Simulation summary

Li4Pd3 (I4/mmm) by DFT-LDA → incompressibility 67 GPa
CsAu3Ga2 (Pnma) by r2SCAN meta-GGA → incompressibility 64 GPa
Sr4SnN4 (P-1) by r2SCAN, quasi-harmonic to first order → r²SCAN orientation-averaged coefficient of linear thermal expansion at 300 K 9.6 ×10⁻⁶ K⁻¹, average linear thermal expansion coefficient from 300 to 1000 K calculated with r2SCAN 10.6 ×10⁻⁶ K⁻¹, mode-averaged Grüneisen parameter at 300 K calculated with the r²SCAN functional 1.12, (∂P/∂T)_V at 300 K (r2SCAN) 2.07 MPa/K
monoclinic Sc₂SnTe₄ (C2/m, #12), temperature: 300, mass of: Sn, mass: 72.6 by Boltzmann equation in r2SCAN+rVV10, with Sn's mass set to 72.6 → r²SCAN BTE mode-averaged phonon linewidth normalized by frequency at 300 K with mass substitution on one element 2.85 %, wave-like tunneling fraction of the lattice thermal conductivity at 300 K from the Boltzmann transport equation in r2SCAN with the mass of one element altered 8.27 %, four-phonon scattering fraction for heat-carrying modes at 300 K from the Boltzmann transport equation with r2SCAN and an altered atomic mass for one element 8.2 %, phonon MFP at 50% κ_L accumulation at 300 K from the r2SCAN BTE with the atomic mass of one element modified 13.4 nm
AgCdAlTe3 (C2221) by HSEsol → calculated minimum direct energy gap 1.83 eV, calculated E_g^SOC 1.59 eV, density 5.61 g/cm^3, energy above the lowest-energy combination of other phases 5 meV per atom
orthorhombic SrAl₂SiO₃N₂ (P2₁2₁2₁, #19) by r2SCANh → calculated bandgap energy 5.24 eV
tetragonal Ba₅OS₄ (I4, #79) by HSE06 hybrid DFT → calculated bandgap energy 3.22 eV
Zr9TiIn2 (P4/mmm) by r2SCAN meta-GGA → E_f -0.17 eV per atom
tetragonal LaZnSbO (P4/nmm, #129), gap: G0W0, wavelength: 248, period: 100, width: 30, height: 150 by Meep, on r2SCAN with the gap of G0W0 from r2SCAN → ER of the wire-grid polarizer (WGP) at 248 nm 28.4 dB, TM transmittance of the wire-grid polarizer at 248 nm 49 %
Cu2Sb-type manganese aluminum germanide by r2SCAN+rVV10 → average volume per atom 14.7 Å^3/atom; vs observed: volume = 15.15 Å³/atom (diffraction)
PdGe2 (Pnnm) by r2SCAN meta-GGA → line resistivity at 8 nm linewidth and 300 K (square cross-section, r2SCAN with any spin-orbit coupling correction) 22.4 uOhm cm, Drude relaxation time at 300 K (r2SCAN, with any spin-orbit correction) 8.8 fs, r2SCAN Ziman electron-phonon resistivity at 77 K, SOC-corrected where applicable 3.36 uOhm cm, ω_p (r2SCAN + SOC correction, if any) 5.33 eV, phonon-limited TCR at 300 K (r2SCAN, including any SOC correction) 0.356 % per K, resistivity anisotropy ρ_max/ρ_min (r2SCAN, with any spin-orbit correction) 2.04
orthorhombic Sr₂Zn₃Si (Fmmm, #69) by r2SCAN, with independent particles → 248 nm k value of the film 1.86, refractive index n of the film at 248 nm 1.42
orthorhombic zirconium cobalt trihydride (Cmcm, #63) by r2SCAN meta-GGA → density 6.37 g/cm^3, energy above the lowest-energy combination of other phases -62 meV per atom, cohesive energy 3.93 eV per atom, N(E_F) 0.20 per eV per atom; vs observed: density = 6.5 g/cm³
rhombohedral Bi₂GeTe₄ (R3m, #160) by r2SCAN+rVV10 → E_f -0.18 eV per atom; vs observed: Bi2GeTe4 (R-3m): formation enthalpy = -149.8 kJ/mol (298 K, EMF)
cubic La₂Bi₂O₇ (Fd-3m, #227) by r2SCAN meta-GGA → density 7.70 g/cm^3, energy above the lowest-energy combination of other phases 59 meV per atom, cohesive energy 5.23 eV per atom, N(E_F) 0.49 per eV per atom
Zn2OSe (I-42d) by HSE06 hybrid DFT → total magnetic moment per atom 0.00 μB/atom